Computed values

magnesium cadmium sulfide (MgCdS<sub>2</sub>) (R3m, No. 160) (under uniaxial strain of -0.5% in the [0001] direction) was studied in r²SCAN, where its lowest optical phonon at the zone centre (negative if imaginary) equals 61.29 cm⁻¹, its mean lattice thermal conductivity at 300 K equals 13.11 W/(m K), its lattice thermal conductivity across the c axis at 300 K equals 14.96 W/(m K), its lattice thermal conductivity along the c axis at 300 K equals 9.432 W/(m K) and its mean lattice thermal conductivity at 300 K with a single isotope of each element equals 13.66 W/(m K).
Experiment gives K2HgSnSe4 (I-42m) a volume of 28.27 Å³/atom (diffraction). Within PET-MAD-S 1.6 (machine-learned potential), potassium mercury tin selenide (K<sub>2</sub>HgSnSe<sub>4</sub>) (I-42m, No. 121) is found to have a volume of 29.0 Å³ per atom.